DFT results

r2SCAN gives zirconium nickel germanide (ZrNiGe4) (No. 123) ((001) plane strained biaxially by -2%) an a-axis length of 3.740 Å, a c lattice constant of 7.412 Å, a ρ of 7.052 g/cc, a mean NN distance of 2.510 Å, a distance from germanium to the closest atom in its first coordination shell of 2.445 Å and a distance from Ge to its farthest first-shell neighbor of 3.151 Å.

As measured, unstrained SrO (Fm-3m) has a volume of 14.99 Å³/atom (diffraction). HSE06 gives SrO (P63/mmc) (+1% biaxial strain in the (11-20) plane) a mean atomic volume of 17.2 Å^3/atom.

PET-OMat-S (machine-learned potential) predicts that Pb8S5Se3 (Cm) (Cm order with 42% unlike pairs) has a compression modulus of 48 GPa.

WC gives CsBrF2 (No. 166) (at the lattice parameters of CsClF2) a computed minimum direct energy gap of 3.434 eV.